First-principles data

crystal  space group  case  functional  result  expt.
Ge2 Pd5 Pt1 Si1  Pm, monoclinic  -  DFT (PBE)  unit-cell edge length a 6.641 Å; length of lattice vector b 3.538 Å; lattice parameter c 6.684 Å; ρ 10.91 g/cm³; average nearest-neighbor distance ⟨dNN⟩ 2.500 Å; conventional unit cell angle β 119.2 deg  -
Ba1 O6 Sr1 Zr2  Pmm2, orthorhombic  uniaxially strained by -1.5% along [010]  DFT (PBEsol)  maximum distance from Sr to its first-shell neighbors 3.245 Å; mean transverse strain ε_trans 0.382 %  -
ordered Na0.5Li0.5S  P6_3/mmc, hexagonal  uniaxially strained by -0.8% along [1-100]  DFT (PBEsol)  electron band mass 0.37 m_0  -
cubic CsPbBr3  Pm-3m  -  DFT (LDA)  atomic volume 38.6 Å³ per atom  volume = 40.45 Å³/atom (diffraction)